First-principles data

formula  symmetry  case  functional  remark  result  measured
Zr2Nb3CN4  #71  -  PET-OMAD-S (machine-learned potential)  -  lowest optical-branch frequency at the BZ center (negative for an imaginary mode) -36.20 1/cm  -
ordered In0.5Ga0.5Se  #160  (0001) plane strained biaxially by +1%  HSE06@PBE  -  computed lowest direct band-gap energy E_dir 0.709 eV  -
V2Sb2Ga2O9  #55  -  PBE+U  -  length of lattice vector a 8.290 Å; lattice parameter b 8.324 Å; c lattice constant 6.009 Å  -
SnPt3S2Se6  -  sheet, +1.6% uniaxial strain along a shortest lattice vector  RPBE  -  valence band maximum below the vacuum level 5.5 eV  -
HfZrO4  P21/c  -  PBE  doubtful: it includes the strain energy of another functional's geometry  formation energy per atom -3.5 eV per atom  -
SnSi5Ge6  #5  (010) plane strained biaxially by -2%  PBEsol  -  length of lattice vector a 12.33 Å; lattice parameter b 5.712 Å; c lattice constant 7.812 Å; mass density 4.423 g/cm3; avg. NN distance r_NN 2.393 Å; shortest center-to-vertex distance in the Si coordination polyhedron 2.372 Å  -
ordered BaZr0.5Ti0.5O3  #123  at 8 gigapascals  PBEsol  -  V/N 13 Å³ per atom  -
MgZnSn2O6  R3  -1% biaxial strain in the (0001) plane  PET-OMat-S (machine-learned potential)  -  V/N 12 Å³ per atom  -
K2PO3F  #62  uniaxial [100] strain of +2.4%  PBEsol  -  computed energy band gap 4.5 eV  -
Sn4Ge3C  #215  -  GFN1-xTB (tight binding)  -  V/N 24 Å³ per atom  -
NaNiNbO4  #95  -  PBE+U  -  largest atomic spin magnetic moment 1.820 μB  -
InGa2P2As  #44  -  GFN1-xTB (tight binding)  -  V/N 24 Å³ per atom  -
HfTaN2  #187  at 8 gigapascals  rSCAN  -  V/N 11 Å³ per atom  -
Y3TlZnP4  P-43m  -1.6% biaxial strain in the (001) plane  PBE  -  static dielectric constant 12  -
GeSi2O6  #5  uniaxial [001] strain of +1.5%  PET-OMAD-S (machine-learned potential)  -  V/N 13 Å³ per atom  -
VPt2Si3  #26  -  LDA  -  V/N 14 Å³ per atom  -
ZrSe2  #164  uniaxial [1-100] strain of -2%  PBE+D3(BJ)  -  E(ε) − E(0) 3.476 meV/atom; applied uniaxial stress (σ > 0 for tension) -2.054 GPa  -
ordered PbS0.5Se0.5  #166  initial symmetry: Cm (No. 8)  BLYP  -  V/N 31 Å³ per atom  -
GaAl2As3  #119  in the GaAl2P3 lattice  PET-MAD-S 1.6 (machine-learned potential)  -  Voigt–Reuss–Hill shear modulus 41.25 GPa; Young's modulus (Voigt–Reuss–Hill average) 110.1 GPa; c11 176.4 GPa; c12 61.45 GPa; c13 93.60 GPa; c33 144.4 GPa  -
In3B4N7  #8  at 2 gigapascals  LAK  -  electron band mass 0.49 m₀  -
rutile TiO2  -  (001) plane strained biaxially by -3%  Buckingham (force field)  -  E(ε) − E(0) 27.66 meV/atom; average of the two in-plane principal stresses (tension taken as positive) -15.24 GPa  -
ordered Ge2.5Si0.5N4  #82  -  MACE-MPA-0+D3(BJ) (machine-learned potential)  -  bulk modulus B 196 GPa  -
A15 Mo3Ga  #223  -  r²SCAN  -  V/N 15 Å³ per atom  volume = 15.06 Å³/atom (40 K, diffraction)
AgCrO2  #12  (100) plane strained biaxially by -1%  PBEsol  -  V/N 11 Å³ per atom  unstrained AgCrO2 (R-3m): volume = 11.90 Å³/atom (diffraction)
BaSrTi2O6  Pmm2  +0.75% uniaxial strain along [100]  rigid-ion Morse (force field)  doubtful  E(ε) − E(0) 0.313 meV/atom; applied uniaxial stress (σ > 0 for tension) 1.057 GPa  -
Zr2AgNi  P4/mmm  -  WC  -  computed energy band gap 0.0 eV  -
VOCl  #59  (001) plane strained biaxially by -1.6%  vdW-DF2  -  near-Fermi-level density of states (DOS, window half-width ≈ 0.2 eV) 0.656 states/eV per atom; DOS spin polarization near E_F 100 %; largest atomic spin magnetic moment 1.953 μB; E(ε) − E(0) 4.843 meV/atom; average of the two in-plane principal stresses (tension taken as positive) -2.873 GPa  unstrained VOCl (orthorhombic, Pmmn): ordered moment = 1.48 μB (for V, 4 K)
YScTi2O6  #164  -  PBE  -  V/N 12 Å³ per atom  -
W2MoO9  #164  uniaxial [0001] strain of -0.8%  CHGNet 0.3.0 (machine-learned potential)  -  V/N 14 Å³ per atom  -
ordered Sn0.5Si0.5S2  #115  -  PBE+D3(BJ)  -  V/N 23 Å³ per atom  -
mu-Nb6Co7  -  (0001) plane strained biaxially by +1%  PBEsol  -  near-Fermi-level density of states (DOS, window half-width ≈ 0.4 eV) 1.249 states/eV per atom; DOS spin polarization near E_F -4.07 %; largest atomic spin magnetic moment 0.849 μB; E(ε) − E(0) 2.956 meV/atom; average of the two in-plane principal stresses (tension taken as positive) 4.101 GPa  -
NaBaCeAsO6  #216  -  MACE-MPA-0 (machine-learned potential)  -  lowest optical-branch frequency at the BZ center (negative for an imaginary mode) 13.02 1/cm  -